First-principles data

Pr2Zr2O5S2 [I4/mmm], at 2.5 GPa by TASK → magnetic moment 0.4 μB/atom
Hf3MoSe6 [R-3] by TM → magnetic moment 0.1 μB/atom
BaGdO6I [P312] by r2SCAN+SOC → magnetic moment 0.8 μB/atom
Fe7Pt [I4/mmm] by WC → magnetic moment 2.4 μB/atom
VMnCoPt [Pmmm] by r²SCAN (remark: doubtful) → magnetic moment 0.7 μB/atom
Mn5Fe2Ni7 [P4/mmm], +1.2% biaxial strain in the (001) plane by r²SCAN → magnetic moment 2.3 μB/atom
CrRh2Sn [Fm-3m] by HLE17 → magnetic moment 1.1 μB/atom
Ba3Fe2PbO9 [P-3m1] by r²SCAN → magnetic moment 0.5 μB/atom
MnIn2SnO6 [R3], -1.5% biaxial strain in the (10-10) plane by HSE → magnetic moment 0.5 μB/atom
Ca4Hf3RuO12 [P4/mmm] by BEEF-vdW → magnetic moment 0.1 μB/atom
MnPt9Au2 [P4/mmm], +1.5% biaxial strain in the (100) plane by OFR2 → magnetic moment 0.4 μB/atom
VCo5Cu2 [I4/mmm] by r²SCAN (remark: doubtful) → magnetic moment 0.8 μB/atom
EuFCl [P4/nmm], +1% uniaxial strain along [001] by HSE → magnetic moment 2.3 μB/atom
CsTiSe2 [C2/c], -1% biaxial strain in the (100) plane by GGA-PBEsol → magnetic moment 0.2 μB/atom
MnTaSe3 [P21/m], at 4 GPa by LDA → magnetic moment 0.0 μB/atom
Co3Pt4Cu5 [P3m1], +1.5% uniaxial strain along [11-20] by GGA-PBEsol → magnetic moment 0.5 μB/atom
Ni5Al [Pmmn] by r²SCAN → magnetic moment 0.3 μB/atom
Zr2VN3 [Immm], +1% uniaxial strain along [100], other dimensions held by LDA → magnetic moment 0.2 μB/atom
MoPO5 [C2/c], at 4 GPa by PBEsol+SOC → magnetic moment 0.1 μB/atom
inverse Heusler Mn2CoGe [F-43m] by WC → magnetic moment 0.8 μB/atom [experiment: saturation moment per atom 0.7475 μB (polycrystal, 5 K, SQUID)]
MgAg2Mn2O6 [R-3] by PBEsol+SOC → magnetic moment 0.5 μB/atom
Ni2O3 [Ia-3] by r²SCAN (remark: doubtful: two programs disagree under PBEsol) → magnetic moment 0.4 μB/atom
PbCoS2 [P4/nmm] by HSE → magnetic moment 0.2 μB/atom
C10H22MnN4O16P4 [P-1], at 7.5 GPa by rVV10 → magnetic moment 0.1 μB/atom